orthorhombic InGa₃Al₂P₆ [Pmm2, no. 25] by r²SCAN (remark: doubtful) -> m_e* 0.31 m₀
Rb2CdZnSb2 [P-6m2] by r²SCAN -> V/N 35.8 Å³ per atom
hexagonal SnCu [P6/mmm, no. 191] by GAM -> V/N 20.5 Å³ per atom [observed: SnCu (P63/mmc): volume = 19.33 Å³/atom (diffraction)]
BaZrAsPO8 [Cm] by MACE-MPA-0 (machine-learned potential) (remark: doubtful: the cell and its end members may not have kept one structure) -> E_mix (ref. BaZrAs₂O₈ and BaZrP₂O₈, both C2/m) 2.853 meV/atom
monoclinic Ca₂LaBiO₆ [C2/m, no. 12] by AM05 -> directional harmonic mean hole mass ⟨1/m_h*⟩⁻¹ 1.534 m₀
AuAlS2 [R-3m], +1% biaxial strain in the (0001) plane by r²SCAN -> unit-cell parameter a 3.572 Å, c 21.35 Å, crystal density 6.083 g cm⁻³, average distance from each atom to its closest neighbor 2.327 Å, shortest Al–neighbor distance in the first coordination shell 2.417 Å, distance from aluminum to the furthest atom in its first coordination sphere 2.417 Å
trigonal Mg₂YAs₂ [P3̄m1, no. 164] by BLYP -> V/N 23.6 Å³ per atom
NaCuHgSnSe4 [I-4], +2.4% biaxial strain in the (110) plane by PBEsol -> V/N 27.6 Å³ per atom